DFT results

B2NP in P-6m2; PBE+D3(BJ); volume 12 Å³ per atom
AlVO3 in R3c, AFM stacking of FM (0001) layers; LDA; volume 9 Å³ per atom
Fe3Ni5Zn2 in P4/mmm; GGA-PBE; volume 12 Å³ per atom
Ru6Ta5Ti in P2/m, (010) biaxial strain, ε = -1%; r²SCAN; volume 15 Å³ per atom
Pd3Ag3Sn2 in Pmm2; PET-MAD-S 1.6 (machine-learned potential); volume 17 Å³ per atom
In2Cu3ScO6 in C2/m, [010] axis strained uniaxially by +0.5%; GGA-PBEsol; volume 13 Å³ per atom
Mn3LiNaO6 in C2, [100] axis strained uniaxially by +3%; GGA-PBEsol; volume 11 Å³ per atom
β-Zr in Im-3m, at 1 GPa; EAM (force field); volume 23 Å³ per atom; vs expt.: Zr (Im-3m) at ambient pressure: volume = 23.72 Å³/atom (diffraction)
SnTiBa2O6 in P4/mmm, at a pressure of 3 GPa; GGA-PBE; volume 14 Å³ per atom
Cu2La in P6/mmm, at a pressure of 3 GPa; PET-OMat-S (machine-learned potential); volume 20 Å³ per atom; vs expt.: Cu2La (P6/mmm) at ambient pressure: volume = 20.81 Å³/atom (diffraction)
ordered Zr0.5Ti0.5O2 in I-4m2, [110] axis strained uniaxially by -2.4%; PET-OMAD-S (machine-learned potential); volume 13 Å³ per atom
1T-TaS2; r²SCAN+rVV10; volume 20 Å³ per atom; vs expt.: TaS2 (Fmm2): volume = 35.06 Å³/atom (diffraction)